Simulation summary

## YScF₆ in Fm3̄m, No. 225
r²SCAN results
lowest optical-branch frequency at the BZ center (negative for an imaginary mode): 12.77 cm⁻¹

## Cs₂MgPbTe₄ in I4̄2m, No. 121
LDA+SOC results
lowest optical-branch frequency at the BZ center (negative for an imaginary mode): 31.20 cm⁻¹

## 2H-WS2 in P63/mmc
r²SCAN+D3(BJ) results
lowest optical-branch frequency at the BZ center (negative for an imaginary mode): 26.02 cm⁻¹
Tr(κ_L)/3 at 300 K: 137.0 W/mK
κ_ph(300 K) perpendicular to the c axis: 203.8 W/mK
c-axis phonon thermal conductivity κ_ph at T = 300 K: 3.475 W/mK
mean κ_lat of the monoisotopic crystal at T = 300 K: 193.3 W/mK
observed: thermal conductivity = 53 W/(m K) (bilayer), thermal conductivity = 124 W/(m K) (in the basal plane, 295 K), thermal conductivity = 2.9 W/(m K) (along c, 295 K, frequency-domain thermoreflectance)

## Ca₂Sn₃O₈ in C2/m, No. 12
r²SCAN results
lowest optical-branch frequency at the BZ center (negative for an imaginary mode): 120.9 cm⁻¹
average electronic part of the relative permittivity: 3.442
mean long-wavelength refractive index: 1.855

## BaIn₂Te₄ in P4/nbm, No. 125
PBEsol results
lowest optical-branch frequency at the BZ center (negative for an imaginary mode): 29.32 cm⁻¹

## MgHg3Se4 in P-43m
PET-OMAD-S (machine-learned potential) results
lowest optical-branch frequency at the BZ center (negative for an imaginary mode): 12.71 cm⁻¹

## MgTaPt₂ in Pmm2, No. 25
PET-OMAD-S (machine-learned potential) results
lowest optical-branch frequency at the BZ center (negative for an imaginary mode): 76.03 cm⁻¹

## CaCu₂SiS₄ in I4̄2m, No. 121, uniaxially strained by -0.8% along [100]
LDA results
lowest optical-branch frequency at the BZ center (negative for an imaginary mode): 53.32 cm⁻¹

## VIrCo in P6₃/mmc, No. 194, under biaxial strain of -1.5% in the (0001) plane
HSE06 results
lowest optical-branch frequency at the BZ center (negative for an imaginary mode): 142.3 cm⁻¹

## sodium yttrium oxide (NaYO₂) in P6₃/mmc, No. 194
r²SCAN results
lowest optical-branch frequency at the BZ center (negative for an imaginary mode): 37.14 cm⁻¹
average electronic part of the relative permittivity: 3.333
mean long-wavelength refractive index: 1.826
birefringence (n_e − n_o): -0.208

## ZnTeO₄ in P2/c, No. 13
HSE06 results
lowest optical-branch frequency at the BZ center (negative for an imaginary mode): 103.6 cm⁻¹

## aluminum phosphide (AlP) in P4₂/mnm, No. 136, under biaxial strain of -1.5% in the (100) plane
SG4 results
lowest optical-branch frequency at the BZ center (negative for an imaginary mode): 40.18 cm⁻¹
average electronic part of the relative permittivity: 8.259
mean long-wavelength refractive index: 2.874
observed: unstrained AlP (F-43m): electronic permittivity = 7.54; unstrained AlP (zincblende, F-43m): refractive index = 3 (300 K)

## InCu₃S₂ in C2/m, No. 12
HSE06 results
lowest optical-branch frequency at the BZ center (negative for an imaginary mode): -32.98 cm⁻¹

## Zn3MoO6 in R3, +1% biaxial strain in the (0001) plane
r²SCAN results
lowest optical-branch frequency at the BZ center (negative for an imaginary mode): 61.86 cm⁻¹
average electronic part of the relative permittivity: 5.340
mean long-wavelength refractive index: 2.311
birefringence (n_e − n_o): -0.130

## fergusonite LaNbO4 in C2/c, +2.4% biaxial strain in the (001) plane
PBEsol results
lowest optical-branch frequency at the BZ center (negative for an imaginary mode): 79.95 cm⁻¹
average electronic part of the relative permittivity: 4.774
mean long-wavelength refractive index: 2.185
observed: unstrained LaNbO4 (fergusonite, C2/c): refractive index = 2.077 (single crystal, least principal value)

## CdSn₃O₄ in Amm2, No. 38, under biaxial strain of -1% in the (001) plane
r²SCAN+D3(BJ) results
lowest optical-branch frequency at the BZ center (negative for an imaginary mode): 74.20 cm⁻¹